Simulation summary

At the PBEsol level, tetragonal BaMnSb₂ in No. 139 (external pressure of 3 GPa) shows a change in volume of -5.927 %.
According to PET-OMat-S (machine-learned potential), orthorhombic ZrNbNi₂Si₄ in No. 47 has a bulk modulus of 144 GPa.
At the PBEsol level, orthorhombic Ti₃TaAl₈ in No. 44 (under biaxial strain of -1% in the (010) plane) shows a lattice constant a of 3.890 Å, a lattice constant b of 3.970 Å, a lattice constant c of 23.95 Å, a density of 4.852 g/cm³, a mean distance to the nearest neighbour of 2.697 Å and a shortest distance from Ta to its first shell of neighbours of 2.720 Å.
According to PET-OMat-S+D3(BJ) (machine-learned potential), trigonal ordered In₀.₂₅Ga₀.₇₅Te₀.₂₅Se₀.₇₅ in No. 156 (uniaxially strained by +2% along [112̄0]) has a lowest optical phonon at the zone centre (negative if imaginary) of 16.20 cm⁻¹.
At the MACE-MPA-0 (machine-learned potential) level, MnNiAs in Pmm2 shows a volume of 14 Å³/atom.
According to PBE, PdSn in Pnma (remark: doubtful: it includes the strain energy of another functional's geometry) has an energy of formation of -0.5 eV/atom.
At the SevenNet-0+D3(BJ) (machine-learned potential) level, LiScBr4 in Cmmm shows an energy of formation of -1.9 eV/atom.
At the PBEsol level, hexagonal ordered Ta₀.₅Nb₀.₅C in No. 187 (under biaxial strain of -2.4% in the (0001) plane) shows a density of states within about 0.2 eV of the Fermi level of 0.722 states/eV per atom and a mean Fermi velocity of 3.787 10⁵ m/s.
At the BLYP level, hexagonal TaW₃C₂ in No. 194 shows a density of states within about 0.4 eV of the Fermi level of 0.685 states/eV per atom.
According to PET-OMAD-S (machine-learned potential), HfZrTiN3 in P-3m1 (P-3m1 order with 33% unlike pairs) has a transverse speed of sound in a polycrystal of 3.933 km/s and an elastic Debye temperature of 588.1 K.
According to PET-OMat-S (machine-learned potential), InGaZnO4 in R3m (-1.5% uniaxial strain along [0001], other dimensions held) has an energy relative to the unstrained cell of 2.009 meV/atom and a uniaxial stress, positive in tension of -3.582 GPa.
At the PBE level, Pb5S2Se2Te in Amm2 (remark: doubtful: the gap is so narrow that the bands may be inverted) shows a mean electron mass of 0.17 m_e.
At the PBEsol level, rhombohedral ordered AlP₀.₂As₀.₈ in No. 160 shows an energy of formation of -0.5 eV/atom.
According to PBE+U, CoNbF6 in P42/mcm has an energy of formation of -2.8 eV/atom.
According to MACE-MPA-0 (machine-learned potential), cubic Ta₇W in No. 229 has a volume of 18 Å³/atom.
According to PBEsol, γ-Si3N4 in Fd-3m (-2.4% biaxial strain in the (001) plane) has an energy relative to the unstrained cell of 18.97 meV/atom and a mean in-plane stress, positive in tension of -15.69 GPa.
According to PBEsol, hexagonal Gd₂O₂S in No. 164 has a density of 7.541 g/cm³, a mean distance to the nearest neighbour of 2.403 Å, a lattice constant a of 3.820 Å, a lattice constant c of 6.596 Å and a mean distance from the Gd site to its 4 nearest neighbours of 2.288 Å. Measurements on it find a density of 7.34 g/cm³ and a = 3.851, c = 6.667 Å (hexagonal).
According to r2SCAN+D3(BJ), Al2B2N3P in P3m1 has a volume of 12 Å³/atom.
At the MACE-MPA-0 (machine-learned potential) level, tetragonal LaTaO₄ in No. 115 shows a volume of 13 Å³/atom. As measured, LaTaO4 (Cmc21) has a volume of 13.70 Å³/atom (diffraction).
At the r²SCAN level, trigonal MoReSTe₃ in No. 156 shows a density of states within about 0.2 eV of the Fermi level of 0.510 states/eV per atom.
At the PBEsol level, SnCO4 in Cc (+1% biaxial strain in the (001) plane) shows a calculated band gap of 2.3 eV.
At the LAK level, a 2D sheet of CdSn₃O₄ (remark: doubtful) shows an ionization energy of 5.4 eV.
According to PBE, tetragonal ordered In₀.₅Ga₀.₅N in No. 122 has a density of 6.417 g/cm³, a mean distance to the nearest neighbour of 2.030 Å, a lattice constant a of 4.818 Å, a lattice constant c of 9.477 Å and a shortest distance from Ga to another atom of 1.980 Å.
At the PBEsol level, a 2D sheet of Sn₂GeCdO₄ (constrained to the Sn₂GeZnO₄ lattice) (remark: doubtful) shows an ionization energy of 4.4 eV.
At the SevenNet-l3i5+D3(BJ) (machine-learned potential) level, monoclinic ordered Mg₀.₂₅Zn₀.₇₅Se in No. 8 shows a volume of 24 Å³/atom.
According to MACE-MPA-0 (machine-learned potential), monoclinic YAl₃O₆ in No. 6 has a volume of 11 Å³/atom.
According to r²SCAN, rhombohedral Cu₂Sc₃GaO₈ in No. 166 (under biaxial strain of +3% in the (112̄0) plane) has a volume of 12 Å³/atom.
At the PBEsol level, galena (PbS) in No. 225 shows a lattice constant a of 5.902 Å, a density of 7.730 g/cm³, a mean distance to the nearest neighbour of 2.951 Å, a shortest distance from Pb to its first shell of neighbours of 2.951 Å and a longest distance from Pb to its first shell of neighbours of 2.951 Å. In the lab, it shows a = 5.935 Å and a density of 7.5 g/cm³ (300 K).
According to PET-MAD-S 1.6 (machine-learned potential), cubic Nb₆AlSb in No. 200 has an energy of formation of -0.3 eV/atom.
According to LDA, PtNi3Al4 in P4/mmm (+2.4% biaxial strain in the (001) plane) has a volume of 12 Å³/atom.
According to HSE06, a sheet of WS2 (-0.5% uniaxial strain along a shortest lattice vector) has an ionization energy of 6.1 eV.
According to PBEsol, D019 YAl₃ (under biaxial strain of -2.4% in the (0001) plane) has a strain normal to the (0001) plane of 1.632 %.